Calculated properties

MACE-MPA-0 (machine-learned potential) predicts that CdZnGeO4 (space group Pmma) has a Debye temperature from elastic constants of 427.8 K.
DFT (LDA) predicts that NbAs (space group I4_1md) has an a of 3.422 Å, a cell parameter along the c axis of 11.54 Å, a theoretical density of 8.245 g/cm3, an avg. NN distance rNN of 2.591 Å and a separation of the closest pair of atoms of 2.591 Å. Experimentally, NbAs (I41md) has a = 3.449, c = 11.665 Å and a density of 7.93 g/cm³ (tetragonal).
DFT-PBE predicts that In6AlGaN8 (space group Pm) has a theoretical density of 6.322 g/cm3, an avg. NN distance rNN of 2.072 Å, an a of 6.962 Å, a lattice parameter b of 3.458 Å, a cell parameter along the c axis of 10.39 Å and a β (conventional cell) of 109.5 °.
DFT-PBEsol gives the O_N defect in AlBN2 (space group P-4m2) (1 of 16 replaced) an a of 2.820 Å, a cell parameter along the c axis of 4.106 Å, a mean distance between the dopant and its 4 nearest neighbours of 1.902 Å and a per-atom volume change ΔV/V0 of 1.169 %.
MACE-MPA-0 (machine-learned potential) predicts that Ta5NbC2N (space group P1) has a Voigt–Reuss–Hill shear modulus of 105.8 GPa, a polycrystalline Young's modulus (Hill) of 281.5 GPa, a highest phonon frequency at q = 0 for the cell used in the calculation of 613.8 1/cm, a ΔE_mix vs. Cm Ta5NbN3 and Cm Ta5NbC3 of 11.76 meV/atom, a Poisson's ratio (Voigt–Reuss–Hill average) of 0.331 and a longitudinal sound velocity vl (polycrystalline) of 5.509 km/s.
r2SCAN+rVV10 gives PtNiAl3 (space group P3m1) a cell volume per atom of 15 Å^3/atom.
HSEsol predicts that AgBiCr2O8 (space group I-4) has a theoretical band gap Eg of 2.4 eV.
DFT-PBEsol predicts that a neutral Ti vacancy in MgTi2O4 (space group I41/amd) (28-atom cell) has a density of states N(E) averaged over approximately EF ± 0.4 eV of 0.469 states/eV per atom.
optB86b-vdW predicts that NaSbTe2(11-20) surface (space group P3m1) (15.6 Å slab) (remark: doubtful: the cells may differ in a second way, such as a distortion that only some of them made, so their differences needn't come from the stated change) has an electron affinity χ of 4.3 eV.
DFT-PBE predicts that Pb2SSe(110) surface (space group P4/mmm) (12.2 Å slab) has an electron affinity χ of 3.3 eV.
DFT-r2SCAN gives the Pb_Mg defect in MgSc2Ga2 (space group P4/mbm) (1 of 6 replaced) a density of states N(E) averaged over approximately EF ± 0.4 eV of 0.579 states/eV per atom.
DFT-PBEsol predicts that the (100) surface of Pt2Si (space group I4/mmm) (7.9 Å film) has a surface energy γ of 1.9 J/m².